Calculated properties

Compound & Space group & System & Functional & Cell volume per atom [Å³/atom] & measured \\
\hline
Fe4Ti4Si7 & I4/mmm & - & PBE & 13.0 & - \\
Cd$_{4}$SeTe$_{3}$ & P-4m2 & - & r2SCAN & 33.7 & - \\
SrCaAsBr & P4/mmm & - & r2SCAN & 29.6 & - \\
AlB$_{7}$N$_{8}$ & Pmm2 & - & r2SCAN+D3(BJ) & 9.6 & - \\
Mg$_{2}$Sb$_{2}$Sr & P-3m1 & - & PBE & 30.6 & volume = 29.96 Å³/atom (diffraction) \\
CdP$_{2}$Si & P-4m2 & at 2 GPa & PBE & 21.2 & - \\
HfPd$_{2}$ & I4/mmm & +2.4% biaxial strain in the (001) plane & PBE & 17.6 & - \\
N$_{4}$Nb$_{3}$Ta & Imm2 & -2.4% biaxial strain in the (001) plane & MACE-MPA-0 (machine-learned potential) & 10.5 & - \\
AlO$_{6}$Y$_{3}$ & R3 & - & CHGNet 0.3.0 (machine-learned potential) & 12.9 & - \\
Ag$_{2}$GaLi & Fm-3m & - & PBE & 16.2 & - \\
Hf3Ta5N8 & Pmm2 & - & PBEsol & 10.8 & - \\
alpha-Zr & P63/mmc & - & PBEsol & 22.5 & volume = 23.28 Å³/atom (diffraction) \\
VMn & Pm-3m & -2% biaxial strain in the (001) plane & PBE & 11.6 & unstrained VMn (Pm-3m): volume = 12.19 Å³/atom (diffraction) \\
SiGe3O8 & Immm & at 1.5 GPa & rigid-ion Morse (force field) & 9.1 & - \\
Se$_{4}$TaV & Cmmm & -1.5% uniaxial strain along [001] & CHGNet 0.3.0 (machine-learned potential) & 22.6 & - \\
GeSi & Imm2 & - & PBEsol & 21.3 & - \\
B2 AgGd & - & - & SevenNet-0 (machine-learned potential) & 25.0 & volume = 24.11 Å³/atom (diffraction) \\
MAX-phase CGaMo$_{2}$ & - & -0.8% uniaxial strain along [1-100] & PBEsol & 13.0 & - \\
Ba2AlTaO6 & P4/mmm & - & SevenNet-0 (machine-learned potential) & 13.2 & - \\
HfO$_{6}$Zr$_{2}$ & C2 & - & PBEsol & 24.8 & - \\
InGa4P3As2 & R3m & - & PBE & 23.1 & - \\
CoPdSi$_{2}$ & P2$_{1}$ & -1.5% uniaxial strain along [010] & PET-OMat-S (machine-learned potential) & 12.5 & - \\
Ba3ZrSn2O9 & P4/mmm & -0.5% uniaxial strain along [001] & rigid-ion Morse (force field) & 14.3 & - \\
Ba$_{4}$BiSb & I4mm & -2.4% biaxial strain in the (001) plane & LDA & 38.7 & - \\